{"formula": "ordered Cd0.625Hg0.25Zn0.125S", "sg": "Cm", "case": "neutral Zn on the Hg site (site 2 of 2), supercell of 48 atoms", "xc": "r2SCAN+D3(BJ)", "calculated largest energy gap near the Fermi level [eV]": 1.252, "calculated gap between the highest occupied and lowest unoccupied levels [eV]": 1.252}
{"formula": "Y3Sc2In3N8", "sg": "Cm", "case": "Mg substituting for Sc (site 2 of 2), 1 in 4", "xc": "r2SCAN", "calculated largest energy gap near the Fermi level [eV]": 1.736, "calculated gap between the highest occupied and lowest unoccupied levels [eV]": 0.000}
{"formula": "Ga2TeS", "case": "sheet", "xc": "SOGGA", "calculated largest energy gap near the Fermi level [eV]": 1.251, "calculated gap between the highest occupied and lowest unoccupied levels [eV]": 1.251}
{"formula": "cinnabar-type HgSe", "xc": "DD-r2SCANH+SOC", "calculated largest energy gap near the Fermi level [eV]": 1.595, "calculated gap between the highest occupied and lowest unoccupied levels [eV]": 1.595, "experimental value": "HgSe (F-43m): band gap 0.0 eV (zero-gap material)"}
{"formula": "Sr2FeNbO6", "sg": "P21/c", "case": "neutral Nb vacancy, 40-atom cell", "xc": "PBEsol0", "remark": "not the ground state", "calculated largest energy gap near the Fermi level [eV]": 1.580, "calculated gap between the highest occupied and lowest unoccupied levels [eV]": 0.000, "total spin magnetic moment of the cell [Bohr magnetons]": 15, "highest spin magnetic moment among all atomic sites [Bohr magnetons]": 3.846, "experimental value": "undoped Sr2FeNbO6 (cubic double perovskite, Fm-3m): band gap 2.06 eV"}
{"formula": "orthorhombic MgGeN2", "sg": "Pna21", "case": "Sn substituting for Ge, 1 in 8", "xc": "HSE06", "calculated largest energy gap near the Fermi level [eV]": 3.837, "calculated gap between the highest occupied and lowest unoccupied levels [eV]": 3.837, "experimental value": "MgGeN2 (Pna21): band gap 4.28 eV (film, optical transmittance)"}
{"formula": "AgH4WNS4", "sg": "I-4", "case": "Si at the N position, 1 out of 4", "xc": "r2SCAN+D3(BJ)", "calculated largest energy gap near the Fermi level [eV]": 1.976, "calculated gap between the highest occupied and lowest unoccupied levels [eV]": 0.000}
{"formula": "TlP5", "sg": "Pmc21", "case": "S at the P position (site 4 of 8), 1 out of 20", "xc": "HSE06", "calculated largest energy gap near the Fermi level [eV]": 1.537, "calculated gap between the highest occupied and lowest unoccupied levels [eV]": 0.000}
{"formula": "ordered In0.75Ga0.25N", "sg": "R-3m", "case": "neutral Ga on the In site (site 2 of 2), supercell of 32 atoms", "xc": "r2SCAN", "calculated largest energy gap near the Fermi level [eV]": 0.447, "calculated gap between the highest occupied and lowest unoccupied levels [eV]": 0.447}
{"formula": "SiSe2", "sg": "P21/c", "case": "Pd at the Si position (site 2 of 2), 1 out of 8", "xc": "sX-LDA", "remark": "doubtful: the moment doesn't fit the electron count, so bands are partly filled on this k-mesh", "calculated largest energy gap near the Fermi level [eV]": 0.238, "calculated gap between the highest occupied and lowest unoccupied levels [eV]": 0.000, "total spin magnetic moment of the cell [Bohr magnetons]": 0.995, "highest spin magnetic moment among all atomic sites [Bohr magnetons]": 0.307, "experimental value": "undoped SiSe2 (phase not stated): band gap 2.4 eV"}
{"formula": "In2GaN3", "sg": "R3", "case": "Si substituting for Ga (site 2 of 2), 1 in 8", "xc": "HSE06", "calculated largest energy gap near the Fermi level [eV]": 1.116, "calculated gap between the highest occupied and lowest unoccupied levels [eV]": 0.000}
{"formula": "SiAs", "case": "two-dimensional (2D) nanosheet", "xc": "mBEEF", "calculated largest energy gap near the Fermi level [eV]": 2.209, "calculated gap between the highest occupied and lowest unoccupied levels [eV]": 2.209}
{"formula": "Ca2PbI6", "sg": "P-31m", "case": "neutral interstitial H atom, supercell of 27 atoms", "xc": "HSE06+SOC", "remark": "doubtful", "calculated largest energy gap near the Fermi level [eV]": 1.956}
{"formula": "ordered LiMg0.5Zn0.5N", "sg": "R3m", "case": "neutral Zn on the N site (next to 4 Li, 3 Mg and 1 Zn), supercell of 24 atoms", "xc": "HSE06", "remark": "doubtful", "calculated largest energy gap near the Fermi level [eV]": 0.872, "total spin magnetic moment of the cell [Bohr magnetons]": 1}
{"formula": "ordered In0.5Al0.5P0.875As0.125", "sg": "P2", "case": "Sn at the P position (site 3 of 5), 1 out of 14", "xc": "AM05", "remark": "doubtful", "calculated largest energy gap near the Fermi level [eV]": 0.584}
{"formula": "ZnMoO4", "sg": "C2/m", "case": "neutral Mo vacancy (site 2 of 2), supercell of 24 atoms", "xc": "DD-RSH-CAM", "calculated largest energy gap near the Fermi level [eV]": 5.947, "calculated gap between the highest occupied and lowest unoccupied levels [eV]": 5.947, "experimental value": "undoped ZnMoO4 (wolframite, P2/c): band gap 3.22 eV"}
{"formula": "KSrSb", "sg": "P63/mmc", "case": "Cs substituting for K, 1 in 16", "xc": "DD-r2SCANH", "remark": "doubtful: the step to a band edge, which was taken from another method's bands, may not hold here", "calculated largest energy gap near the Fermi level [eV]": 1.508, "calculated gap between the highest occupied and lowest unoccupied levels [eV]": 1.508}
{"formula": "BaLaNO", "sg": "Pmc21", "case": "neutral N vacancy, supercell of 32 atoms", "xc": "vdW-DF-C09", "calculated largest energy gap near the Fermi level [eV]": 0.583, "calculated gap between the highest occupied and lowest unoccupied levels [eV]": 0.000}
{"formula": "SbS2", "sg": "C2/m", "case": "Te substituting for S (site 1 of 4), 12.5% Te", "xc": "HSE06+D3", "calculated largest energy gap near the Fermi level [eV]": 1.470, "calculated gap between the highest occupied and lowest unoccupied levels [eV]": 1.470}
{"formula": "Ba2AuP", "sg": "R3m", "case": "Si substituting for P, 1 in 7", "xc": "DD-RSH-CAM", "calculated largest energy gap near the Fermi level [eV]": 0.812, "calculated gap between the highest occupied and lowest unoccupied levels [eV]": 0.812, "total spin magnetic moment of the cell [Bohr magnetons]": 1, "highest spin magnetic moment among all atomic sites [Bohr magnetons]": 0.096}
{"formula": "In6AlN7", "sg": "R3m", "xc": "HISS", "calculated largest energy gap near the Fermi level [eV]": 1.605, "calculated gap between the highest occupied and lowest unoccupied levels [eV]": 1.605}
{"formula": "Ba4SbTe2Br", "sg": "I4/mmm", "case": "neutral Te-on-Sb antisite, 40-atom cell", "xc": "PBEsol", "calculated largest energy gap near the Fermi level [eV]": 0.586, "calculated gap between the highest occupied and lowest unoccupied levels [eV]": 0.000}
{"formula": "Ba2AgSbO6", "sg": "I4/m", "xc": "r2SCAN+D3(BJ)", "calculated largest energy gap near the Fermi level [eV]": 1.009, "calculated gap between the highest occupied and lowest unoccupied levels [eV]": 1.009}
{"formula": "K3NO3", "sg": "I4cm", "case": "Sr at the K position (6-fold site), 16.7% Sr-doped", "xc": "WC", "calculated largest energy gap near the Fermi level [eV]": 1.501, "calculated gap between the highest occupied and lowest unoccupied levels [eV]": 0.000}